First-principles data

Task: estimate the DFT-LDA result for ScInN2 (space group #12).
Answer: bulk modulus 209 GPa

Task: estimate the r2SCAN+rVV10 result for a sheet of H2FeO2 (space group P-3m1) (3 layers).
Answer: height between the outermost atoms 12.93 Å and mean spacing of the layers 4.473 Å

Task: estimate the r2SCAN+rVV10 result for HfZrS2Se2 (space group Pm).
Answer: calculated widest gap near the Fermi level 0.737 eV and calculated gap between filled and empty levels 0.737 eV

Task: estimate the PET-OMat-S (machine-learned potential) result for Hf3VO8 (space group #21).
Answer: volume 13.5 Å³ per atom

Q: What does SevenNet-l3i5 (machine-learned potential) give for In2CO (space group #156)?
A: The volume is 16.8 Å³ per atom.

Q: What does DFT (PBE) give for the (100) face of Co2NiSi6 (space group #71) (film 5.7 angstroms in thickness)?
A: The work function is 4.88 eV.

Task: estimate the DFT (PBEsol) result for the (100) face of beta-tin-type InSb (film 8.7 angstroms in thickness).
Answer: surface energy 0.45 J/m²

Q: What does HSE06@PBE give for the (100) surface of GeSi4 (space group C2/m) (11.3 Å film, hydrogen-capped)?
A: The calculated smallest direct gap is 1.813 eV.

Task: estimate the MEAM (force field) result for fcc Co.
Answer: volume 11.1 Å³ per atom
As measured, it has a volume of 11.13 Å³/atom (diffraction).

Q: What does r2SCAN meta-GGA give for the (001) face of FeB (space group #63) (film 4.4 angstroms in thickness)?
A: The density of states within about 0.2 eV of the Fermi level is 0.667 states/eV per atom, the spin polarisation near the Fermi level is -66.17 % and the largest spin moment on one atom is 2.111 μB.

Task: estimate the DFT (PBE) result for a (010) slab of WGeSi (~8 Å thick ({001} of the parent tetragonal lattice), outermost Ge replaced by C).
Answer: mean distance to the nearest neighbour 2.305 Å, height between the outermost atoms 6.674 Å and distance from a replaced site to the nearest atom of the rest of the film 1.913 Å

Task: estimate the HSE06@PBE result for a two-dimensional (2D) nanosheet of 2H-WTe2 (space group #194) (thickness 1 layer).
Answer: calculated band gap 1.53 eV
Experimentally, WTe2 (1T', 6-layer polytype) has a band gap of 0.06 eV (quantum spin Hall monolayer on bilayer graphene/6H-SiC, scanning tunneling spectroscopy).